* MnBr₂ (C2/m): r2SCAN+U computed Eg (direct) 3.55 eV; vs measured: MnBr2 (P-3m1): band gap = 5.1 eV (film, 2 layers, 1.7 K, scanning tunnelling spectroscopy)
* Co₂TaHf (Fm3̄m), non-spin-polarized: r2SCAN meta-GGA ΔEf -0.05 eV atom⁻¹